DFT results

- rutile TiO2 (P42/mnm), -2.4% uniaxial strain along [001], other dimensions held: PET-OMat-S (machine-learned potential) elastic strain energy 9.310 meV per atom, axial stress under uniaxial loading (tensile positive) -11.83 GPa
- rhombohedral In3AlP2Sb2 (R3m), +1% uniaxial strain along [11-20], other dimensions held: SevenNet-l3i5+D3(BJ) (machine-learned potential) elastic strain energy 0.650 meV per atom, axial stress under uniaxial loading (tensile positive) 0.745 GPa
- L1₁-ordered PtCu, +2% biaxial strain in the (0001) plane: LDA (remark: doubtful) elastic strain energy 15.11 meV per atom
- hexagonal Mo3InSe3 (P63/m), on the lattice of Mo3InTe3: LDA (remark: without LO-TO splitting) top zone-centre optical mode 300 1/cm
- orthorhombic Ba2OI2 (Cmmm): PBE a-axis lattice constant 6.189 Å, cell length b 14.99 Å, lattice parameter c 3.891 Å, D_calc 5.007 g cm⁻³, average nearest-neighbour interatomic distance 3.064 Å, minimum distance from Ba to its nearest neighbors 2.625 Å
- cubic NaAg3I4 (P-43m), -1.5% biaxial strain in the (001) plane: GFN1-xTB (tight binding) average electron effective mass 0.27 m_e
- CoNi3Al4 (P4/mmm): MEAM (force field) average volume per atom 11.9 Å3/atom
- trigonal VSnS4 (P-3m1): rev-vdW-DF2 (remark: doubtful) average DOS within approximately ±0.2 eV of the Fermi level 0.315 states/eV per atom, electron spin polarization in an energy window around EF 89.02 %
- hexagonal VAl (P-6m2), on the lattice of TiAl: PBEsol average nearest-neighbour interatomic distance 2.836 Å, mean distance between the vanadium site and the 12 closest atoms 2.842 Å
- cubic Co (Fm-3m): PBEsol total magnetic moment per atom 1.63 μB per atom [experimental value: saturation moment per atom = 1.7 μB (fcc, bulk phase value)]
- hexagonal SrIn2As2 (P63/mmc), -2.4% uniaxial strain along [11-20]: HSE06 computed minimum vertical band gap 0.375 eV
- ZrO2 (Pca21): GW (G0W0@PBE) computed minimum vertical band gap 5.501 eV [experimental value: ZrO2 (monoclinic, P21/c): smallest direct gap = 5.3 eV (electron energy loss spectroscopy)]
- K5NaSe3 (P-62m): r2SCAN+D3(BJ) (remark: doubtful: it includes the strain energy of another functional's geometry) ΔHf -1.13 eV per atom
- orthorhombic WMo2Si6 (C222), +1.6% uniaxial strain along [010], other dimensions held: PET-OMAD-S+D3(BJ) (machine-learned potential) elastic strain energy 4.333 meV per atom, axial stress under uniaxial loading (tensile positive) 6.496 GPa
- ZnO (F-43m), +1.6% uniaxial strain along [111], other dimensions held: rigid-ion Morse (force field) (remark: without LO-TO splitting) top zone-centre optical mode 453 1/cm [experimental value: ZnO (P63mc): highest zone-centre phonon = 552 cm⁻¹ (the silent B1 mode, at 10 K, by inelastic neutron scattering, on a single crystal)]
- monoclinic AuHgPbP2 (Cm), -1.2% uniaxial strain along [001]: PBE computed VBM–CBM gap 0.00 eV
- cubic Li3In (Fm-3m), +1.5% uniaxial strain along [110]: revPBE average DOS within approximately ±0.2 eV of the Fermi level 0.402 states/eV per atom, average band velocity magnitude at EF 8.459 10⁵ m/s
- antiperovskite ZnCNi3: SCAN average DOS within approximately ±0.2 eV of the Fermi level 0.772 states/eV per atom
- B2 PdCu: AM05 (remark: doubtful) average DOS within approximately ±0.2 eV of the Fermi level 0.698 states/eV per atom
- cubic PbTiO3 (Pm-3m), started as Pmmm: PBE computed minimum vertical band gap 1.650 eV
- rhombohedral Y2ScInN4 (R3m): PBE a-axis lattice constant 3.386 Å, lattice parameter c 32.60 Å, D_calc 6.057 g cm⁻³, average nearest-neighbour interatomic distance 2.358 Å
- trigonal Nb2C (P-3m1), on the lattice of Sc2C: PBEsol C44 3.53 GPa, direction-averaged Drude plasma frequency 2.901 eV, basal-plane Drude plasma energy ħω_p 2.957 eV, bare c-axis plasma frequency ωp,c 2.786 eV, orientation-averaged ρλ product 15.00 10⁻¹⁶ Ω m², ρλ figure of merit for basal-plane transport 14.55 10⁻¹⁶ Ω m²
- cubic Sr2InVO6 (Fm-3m): PW91 (remark: doubtful) directionally averaged hole effective mass (harmonic mean) 1.229 m_e
- trigonal Ga3N2As (P3m1), -0.5% biaxial strain in the (0001) plane: LDA average DOS within approximately ±0.2 eV of the Fermi level 0.115 states/eV per atom